sodium gallate in P6_3/mmc, #194 | MACE-MPA-0 (machine-learned potential) (remark: without LO-TO splitting) | ω_max(Γ) 644 cm⁻¹
Fe3Pt2Co3 in P-4m2, #115 | EAM (force field) (remark: without LO-TO splitting) | ω_max(Γ) 276 cm⁻¹
Pt2Cu3Ga2 in R3m, #160 | PET-OMAD-S (machine-learned potential) (remark: without LO-TO splitting) | ω_max(Γ) 233 cm⁻¹
magnesium scandium selenide in I-4, #82 | optPBE-vdW (remark: without LO-TO splitting) | ω_max(Γ) 289 cm⁻¹
Ca3RuFe2O9 in P4/mmm | SevenNet-0 (machine-learned potential) (remark: without LO-TO splitting) | ω_max(Γ) 620 cm⁻¹
Y4Ir7Ge6 in Im-3m, #229 | PET-OMAD-S (machine-learned potential) (remark: without LO-TO splitting) | ω_max(Γ) 250 cm⁻¹
Pd2NiSi4 in C2/m | HSE06 hybrid DFT (remark: without LO-TO splitting) | ω_max(Γ) 366 cm⁻¹
Co4ZnIn3 in P4/mmm, #123 | PET-OMat-S (machine-learned potential) (remark: without LO-TO splitting) | ω_max(Γ) 218 cm⁻¹
Y3Fe2Au in P4/mmm | PET-OMat-S (machine-learned potential) (remark: without LO-TO splitting) | ω_max(Γ) 191 cm⁻¹
COS in R3m, at 0.5 GPa | rVV10 (remark: without LO-TO splitting) | ω_max(Γ) 1961 cm⁻¹ [experiment: COS (R3m): highest zone-centre phonon 2004 cm⁻¹ (film, 65 K, infrared transmission at normal incidence)]
Hf3ZrO8 in P-4m2, -2% biaxial strain in the (110) plane | DFT (PBEsol) (remark: without LO-TO splitting) | ω_max(Γ) 693 cm⁻¹
SrPbH6 in R-3, #148 | PET-MAD-S 1.6 (machine-learned potential) (remark: without LO-TO splitting) | ω_max(Γ) 1326 cm⁻¹
V2PdAg in P4/mmm, #123 | HSE06 hybrid DFT (remark: without LO-TO splitting) | ω_max(Γ) 242 cm⁻¹
Fe3Ir4 in I4/mmm, #139 | MACE-MPA-0 (machine-learned potential) (remark: without LO-TO splitting) | ω_max(Γ) 230 cm⁻¹
Si2H2Cl4 in P2_1/c, #14, at 4 GPa | r2SCAN+D3(BJ) (remark: without LO-TO splitting) | ω_max(Γ) 2356 cm⁻¹
ordered AlP0.2As0.8 in R-3m, #166 | PET-OMAD-S (machine-learned potential) (remark: without LO-TO splitting) | ω_max(Γ) 316 cm⁻¹